Calculated properties

CaYAgS3(001) surface (P2_1/m) (8.8 Å thick film) was studied in HSE06, where its mean distance to the closest neighbouring atom equals 2.634 Å, its distance between the top and bottom atomic planes of the slab equals 6.498 Å and its shortest interatomic distance equals 2.489 Å.
Within HSE06, copper germanium selenide(100) surface (Cmc2_1) (17.5 Å thick film) is found to have a mean distance to the closest neighbouring atom of 2.367 Å, a distance between the top and bottom atomic planes of the slab of 15.86 Å and a shortest interatomic distance of 2.321 Å.
Within vdW-DF-C09, Ag3CuCo2Sn2 (R-3m) (remark: doubtful) is found to have a near-E_F spin polarization of -19.86 % and a highest spin moment of any atom of 0.330 Bohr magnetons.
Na2PtO3 (C2/m) was studied in PBEsol, where its V/N equals 11 Å^3/atom. In experiments on Na2PtO3 (C2/c), the volume is 11.23 Å³/atom (diffraction).
BiSbSi2O7 (C2) was studied in BEEF-vdW, where its V/N equals 14 Å^3/atom.
Ta2VMoC2 (P3m1) was studied in N12, where its electronic density of states near the Fermi level (within about 0.4 eV) equals 0.436 states/eV per atom.
Within HSE06, full-Heusler MgPd2Sb is found to have a calculated band gap of 0.0 eV.
Within SOGGA, DyRuAsO(100) surface (P4/nmm) (4.0 Å thick film) is found to have a magnetic moment of 1.3 Bohr magnetons per atom.
Within HSE06, the (110) surface of K2NaRhF6 (Fm-3m) (5.9 Å film) is found to have a conduction band minimum below the vacuum level of 2.1 eV.
Within PBEsol, a Pb dopant on an Au site (Pb_Au) in Au3NbTe4 (P-43m) (site fraction 1/12) is found to have a substitution energy of 1.5 eV.
Within PBEsol, a Cr dopant on a vanadium site (Cr_V) in TiVO4 (Pca2_1) (x_Cr = 25%) is found to have a total spin moment m_s of the cell of 5 Bohr magnetons and a highest spin moment of any atom of 2.229 Bohr magnetons.
Within r2SCAN, CeCuOS(100) surface (P4/nmm) (5.8 Å thick film) is found to have a WF of 2.9 eV.
Within PBEsol, a (101)-cut slab of LaPdBi2 (≈8-Å-thick layer, indices in the ordered crystal's lattice basis) is found to have a length of lattice vector a of 4.651 Å, a lattice constant b of 10.80 Å, a mean distance to the closest neighbouring atom of 2.889 Å and a vertical distance between the top and bottom atoms of 7.966 Å.
Within HSE06, NiAs-type magnesium selenide(11-20) surface (11.5 Å thick film) is found to have a calculated min. direct gap of 3.171 eV. Experimentally, bulk MgSe (zincblende, F-43m) has a band gap of 4.0 eV.
Pb2CdSe2Te(10-10) surface (P-3m1) (11.1 Å thick film) was studied in r2SCAN, where its specific surface energy equals 0.4 J/m2.
Within GAM, MgTaIrZn(110) surface (F-43m) (13.3 Å thick film) is found to have a WF of 4.2 eV.